* monoclinic strontium amide (P2_1/c, no. 14): DD-RSH-CAM with spin-orbit coupling calculated electronic band gap 5.9 eV
* tetragonal Mn5Sc2S8 (manganese scandium sulfide) (I-4m2, no. 119): HSE calculated electronic band gap 3.0 eV
* hexagonal K-Mg-Sn compound K2MgSn (P6_3/mmc, no. 194): HSE06+D3 calculated electronic band gap 0.3 eV
* monoclinic AgCd2InS4 (silver cadmium indium sulfide) (Cm, no. 8): HSE calculated electronic band gap 1.3 eV
* orthorhombic nitrosonium tetrafluoroborate (P2_12_12_1, no. 19): HSE calculated electronic band gap 5.2 eV
* YAl2(BO3)2(OH)3 (P3): r²SCAN+rVV10 calculated electronic band gap 6.2 eV
* trigonal Cr2Ge2Ni2O9 (P-3c1, no. 165): r²SCAN+U calculated electronic band gap 2.9 eV
* LaScGaN3 (Cc): TASK calculated electronic band gap 3.1 eV
* orthorhombic HfIrAs (hafnium iridium arsenide) (Pnma, no. 62): r²SCAN+rVV10 calculated electronic band gap 0.0 eV
* hexagonal ZnMoN2 (zinc molybdenum nitride) (P6_3/mmc, no. 194): r²SCANh calculated electronic band gap 1.3 eV
* wurtzite manganese selenide: HSE calculated electronic band gap 3.3 eV; vs experimental value: MnSe (P63mc): band gap = 3.5 eV (nanostructure, optical gap)
* orthorhombic AsO5Ta (Pnma, no. 62): HSE calculated electronic band gap 4.8 eV
* hexagonal F6NaNb3O5 (P6_322, no. 182): r²SCANh calculated electronic band gap 4.4 eV
* hexagonal B12SSeZr8 (P-6m2, no. 187): r²SCAN calculated electronic band gap 0.0 eV
* Na2HgCl4 (Cmmm): DD-r²SCANH with spin-orbit coupling calculated electronic band gap 5.4 eV
* cubic ScGe3 (scandium germanide) (Pm-3m, no. 221): r²SCAN calculated electronic band gap 0.0 eV
* monoclinic BaLaMgN4Ta (P2_1/c, no. 14): DD-r²SCANH with spin-orbit coupling calculated electronic band gap 2.7 eV
* trigonal Bi2Br3PTe3 (P31m, no. 157): HSE calculated electronic band gap 1.5 eV
* trigonal Li3YP2 (lithium yttrium phosphide) (P-3m1, no. 164): r²SCAN+rVV10 calculated electronic band gap 0.5 eV
* orthorhombic As3Ge3InSe (F222, no. 22): HSE calculated electronic band gap 0.9 eV
* monoclinic Cl4Cu7S3 (Cm, no. 8): r²SCAN calculated electronic band gap 0.0 eV
* orthorhombic InGa3N4 (indium gallium nitride) (Pmn2_1, no. 31): HSE calculated electronic band gap 2.4 eV; vs experimental value: InGa3N4 (alloy, P63mc): band gap = 2.55 eV (film, 105 nm, 295 K, optical transmission)
* tetragonal LiZn2InTe4 (lithium zinc indium telluride) (I-4, no. 82): HSE calculated electronic band gap 1.9 eV
* hexagonal Ti4ZnB6 (titanium zinc boride) (P-6m2, no. 187): r²SCAN calculated electronic band gap 0.0 eV
* BeTe (F-43m): r²SCAN+rVV10 calculated electronic band gap 2.3 eV; vs experimental value: band gap = 2.8 eV
* tetragonal InAlP2 (indium aluminum phosphide) (P-4m2, no. 115): TASK calculated electronic band gap 2.4 eV; vs experimental value: Al0.5In0.5P (alloy, F-43m): smallest direct gap = 2.61 eV (film, 6e+17 carriers per cm³, p-type cladding layer in laser structure, photoreflectance)
* cubic Tl2Mg8Te9 (thallium magnesium telluride) (Pm-3m, no. 221): HSE calculated electronic band gap 2.8 eV
* monoclinic As4O12Si3 (C2, no. 5): HSE calculated electronic band gap 4.9 eV
* tetragonal AlBCs2O8Ti2 (I-42d, no. 122): r²SCAN calculated electronic band gap 4.5 eV
* tetragonal Be4Se3Te (I-42m, no. 121): DD-RSH-CAM with spin-orbit coupling calculated electronic band gap 3.3 eV
* orthorhombic InKPSb3 (Pnma, no. 62): r²SCAN calculated electronic band gap 0.7 eV
* CeHfO4 (P-4m2): HSE calculated electronic band gap 3.8 eV